Simulation summary

We ran rev-vdW-DF2 on CeB<sub>6</sub> in Pm-3m and found that its unit-cell parameter a is 4.107 Å. Measurements on CeB6 (Pm-3m) find a = 4.13 Å (D2_1 (CaB6 type)).
When Ni<sub>2</sub>MnIn in Fm-3m is calculated with r2SCAN+rVV10, the unit-cell parameter a is 6.001 Å. In experiments on it, a = 6.067 Å (L2_1 Heusler, cubic, 293 K, X-ray diffraction).
We ran B3LYP on beta-tungsten oxide (W<sub>10</sub>O<sub>29</sub>) and found that its heat of formation is -2.33 eV atom⁻¹. As measured, it has a formation enthalpy of -16200 kJ/mol for W20O58, or -2.15 eV/atom (monoclinic).
When defect chalcopyrite ZnGa<sub>2</sub>Se<sub>4</sub> is calculated with HSE06, the average volume per atom is 24.5 Å3/atom.
We ran PBE+D3 on tetragonal spinel Mn<sub>3</sub>O<sub>4</sub> (remark: D3 may have made this false) and found that its bulk modulus B is 127 GPa. When it is measured, the bulk modulus is 137.4 GPa.
When alpha-Ti in P63/mmc is calculated with RPBE, the bulk modulus B is 105 GPa. Experiment gives it a bulk modulus of 105.1 GPa (isothermal).
We ran revPBE+D3 on CuBa₂TeO₆ in C2/m, monoclinic and found that its average volume per atom is 14.5 Å3/atom. In the lab, CuBa2TeO6 (I4/m) shows a volume of 13.50 Å³/atom (diffraction).
When monoclinic CuO is calculated with BLYP, the heat of formation is -0.69 eV atom⁻¹. Measurements on it find a formation enthalpy of -156 kJ/mol (298 K).
We ran GGA-PBE on monoclinic KClO3 in P21/m and found that its average volume per atom is 18.9 Å3/atom. As measured, it has a volume of 17.05 Å³/atom (diffraction).
When HfAu in P4/nmm is calculated with r²SCAN, the unit-cell parameter a is 3.485 Å and the unit-cell parameter c is 6.320 Å. In the lab, it shows a = 3.46 Å (TiCu type (B11)).
We ran optB88-vdW on hcp Mg in P6<sub>3</sub>/mmc (remark: without LO-TO splitting) and found that its maximum zone-center phonon frequency (no LO-TO splitting) is 237 cm⁻¹. In the lab, it shows a highest zone-centre phonon of 7.23 THz, or 241 cm⁻¹ (hcp, 290 K, Γ3+ mode, from force-constant fit to measured phonon data).
We ran r²SCAN on InP and found that its sound velocity, longitudinal is 4.90 km/s and its Debye temp. is 300 K. In the lab, it shows a longitudinal speed of sound of 4.99 km/s and a Debye temperature of 425 K.